Simulation summary

- In2GaAs2Sb [No. 44]: GGA-PBE volume per atom 29.8 Å3/atom
- Cu2Sc2S3Se [C2], -1% uniaxial strain along [100]: GGA-PBEsol (remark: doubtful) uniaxial stress σ (positive in tension) -0.280 GPa
- Pb5S3Te2 [No. 166], -0.8% biaxial strain in the (0001) plane: GGA-PBE average electron effective mass 0.14 m₀
- AgBiAsI [No. 26]: PET-OMAD-S (machine-learned potential) (remark: doubtful: it relaxed to a cell whose proportions differ from the given one's by over 8%) volume per atom 28.5 Å3/atom
- CsNaO8I2 [R-3m]: revPBE+D3(BJ) harmonic average of the effective mass of holes over crystal directions 3.567 m₀
- W3Ti2 [C2/m]: GGA-PBEsol average distance from the Ti site to its 8 nearest neighbors 2.734 angstrom
- Li9Ge4 [No. 194]: PET-OMAD-S (machine-learned potential) formation energy from the elements -0.36 eV/atom
- NbSe2, freestanding sheet, on the lattice of NbS2: GGA-PBE mean NN distance 2.589 angstrom, distance between the outermost atomic planes 3.449 angstrom, average distance from the Se site to its 3 nearest neighbors 2.589 angstrom
- Na2FeO4 [No. 63], -0.8% biaxial strain in the (001) plane: HSE calculated Eg 2.86 eV
- InScZnO4 [No. 160], at 8 GPa: DFT-LDA volume change -4.255 %
- Ni6BSi2 [No. 189], +0.75% shear strain between [1-100] and [11-20]: GGA-PBE mean NN distance 2.234 angstrom, shortest Ni–neighbor distance in the first coordination shell 2.071 angstrom, maximum first-shell bond length around nickel 2.861 angstrom
- SiSn [No. 156]: GFN1-xTB (tight binding) volume per atom 27.0 Å3/atom
- benitoite-type BaTiSi3O9: MACE-MPA-0 (machine-learned potential) formation energy from the elements -3.11 eV/atom
- theta-Al2O3 [No. 12], +1.6% biaxial strain in the (001) plane: CHGNet 0.3.0 (machine-learned potential) volume per atom 9.9 Å3/atom [observed: unstrained Al2O3 (C2/m): volume = 9.37 Å³/atom (diffraction)]
- orthorhombic ZnSb [Pbca], +2% uniaxial strain along [100], other dimensions held: GGA-PBEsol strain energy per atom 2.729 meV atom⁻¹, uniaxial stress σ (positive in tension) 1.789 GPa
- SiC [No. 156], -1.5% biaxial strain in the (0001) plane: EDIP (force field) volume per atom 10.1 Å3/atom [observed: unstrained SiC (24-layer polytype, R3m): volume = 10.37 Å³/atom (diffraction)]
- Rb2Pd3Se4 [No. 70], -0.5% uniaxial strain along [010]: r²SCAN volume per atom 27.4 Å3/atom
- SnIn2Te4 [I-4m2]: DFT-LDA calculated Eg 0.00 eV
- SrNi2As2 [No. 129]: GGA-PBE average DOS within approximately ±0.2 eV of the Fermi level 0.636 states/eV per atom
- Ca2TeSe [P4/mmm]: MACE-MPA-0 (machine-learned potential) total energy with respect to the P4/nmm-ordered phase 1.789 meV atom⁻¹
- scheelite NaReO4: RPBE average electron effective mass 3.19 m₀
- HfTiVN3 [P-3m1], P-3m1 order with 33% unlike pairs: WC calculated Eg 0.00 eV
- LiZnPS4 [I-4], at 1 GPa: GGA-PBE lowest zone-center optical phonon frequency (negative if imaginary) 82.43 1/cm, mean clamped-ion dielectric constant 4.900, static refractive index n(0) averaged over directions 2.213, signed birefringence (nε − nω) 0.027
- GeSi4C5 [No. 8], +3% uniaxial strain along [010], other dimensions held: RPBE+D3 (remark: doubtful: it includes the strain energy of another functional's geometry) strain energy per atom 7.706 meV atom⁻¹
- Li2PtF6 [P42/mnm]: GGA-PBEsol (remark: without LO-TO splitting) highest phonon wavenumber at q = 0 (without LO–TO splitting) 626 1/cm
- LaTaO4 [No. 115]: SevenNet-0 (machine-learned potential) (remark: without LO-TO splitting) highest phonon wavenumber at q = 0 (without LO–TO splitting) 662 1/cm [observed: LaTaO4 (P21/c): highest zone-centre phonon = 832 cm⁻¹ (polycrystal, 97.5% dense, infrared reflectivity fit)]
- hexagonal ZnTe [No. 186]: PBE0 calculated Eg 2.68 eV [observed: ZnTe (P63mc): band gap = 2.3 eV (nanostructure, micro-photoluminescence of single nanowires at room temperature)]
- TiPtS2Se2 [No. 10]: PET-OMAD-S (machine-learned potential) (remark: doubtful: it includes the strain energy of another functional's geometry) formation energy from the elements -0.74 eV/atom
- LiFeS2 [No. 164]: GGA-PBE magnetization M 0.25 μB per atom
- RuIr [No. 221]: r²SCAN average DOS within approximately ±0.2 eV of the Fermi level 1.146 states/eV per atom, average Fermi velocity 5.642 10⁵ m/s, spin polarisation near the Fermi level -24.80 %, largest single-site spin moment (m_max) 1.413 μB
- ZrV2N3 [No. 164]: PET-OMAD-S (machine-learned potential) volume per atom 9.5 Å3/atom
- Ba2PtAuAs2 [No. 187], +0.75% biaxial strain in the (11-20) plane: GGA-PBE average DOS within approximately ±0.2 eV of the Fermi level 0.344 states/eV per atom, strain energy per atom 0.830 meV atom⁻¹, mean biaxial stress (tension positive) 0.640 GPa